Simulation summary

Hf3CoNi2Si3 [P3m1, #156]; MACE-MPA-0 (machine-learned potential); VRH shear modulus G 34.70 GPa; Young's modulus E in the Hill approximation 95.55 GPa; elastic stiffness coefficient c11 163.9 GPa; elastic stiffness coefficient c12 104.0 GPa; elastic stiffness coefficient c13 117.2 GPa; elastic stiffness coefficient c33 158.4 GPa
IrCo4Rh2 [R3m]; DFT (PBEsol); mass per unit volume 12.44 g cm⁻³; nearest-neighbor distance averaged over all atoms 2.486 Å; a-axis lattice constant 2.603 Å; c-axis lattice parameter 43.28 Å; average of the 12 shortest interatomic distances from the Rh site 2.608 Å
MgYPd5AsP [P4mm]; r2SCAN meta-GGA; density of electronic states g(E) within roughly 0.2 eV on either side of the Fermi level 0.235 states/eV per atom
Hf3SnO8 [Cmmm, #65]; SevenNet-0 (machine-learned potential); volume per atom 11 Å³ per atom
LaCa6 [R-3, #148]; HSE06 hybrid DFT; volume per atom 43 Å³ per atom
ordered InTe0.5Se0.5 [P3m1, #156]; GW (G0W0@HSE06); calculated E_gap 1.1 eV
Sr3Pb2O7 [I4/mmm]; DFT (PBEsol); enthalpy of formation -1.9 eV per atom
high-temperature BaSiO3, under biaxial strain of +2.4% in the (001) plane; HSE06 hybrid DFT; strong optical absorption onset E_onset at 10 μm⁻¹ 7.360 eV; power reflection coefficient at 589 nm 6.186 %; refractive index at 589 nm 1.662; extinction coefficient at 589 nm 0.000; refractive index at 193 nm 1.903; extinction coefficient at 193 nm 0.004 [experiment: unstrained BaSiO3 (P212121): refractive index = 1.67]
InCuAl2O4 [P-6m2, #187]; r2SCAN meta-GGA; volume per atom 11 Å³ per atom
Sb2SSe2 [R3m, #160]; HSE06+D3(BJ); calculated lowest direct bandgap 0.693 eV [experiment: Sb2SSe2 (alloy, Pnma): band gap = 1.25 eV (nanostructure, optical absorption)]
HgZn5S5Se [P3m1], -0.8% uniaxial strain along [0001]; DFT (PBEsol); volume per atom 21 Å³ per atom
Y3RhAgPdGa3 [P-6, #174], +0.75% [11-20] uniaxial strain; r2SCAN meta-GGA; density of electronic states g(E) within roughly 0.2 eV on either side of the Fermi level 0.755 states/eV per atom; ΔE vs. the undeformed cell 0.262 meV/atom; uniaxial tensile stress (negative in compression) 0.473 GPa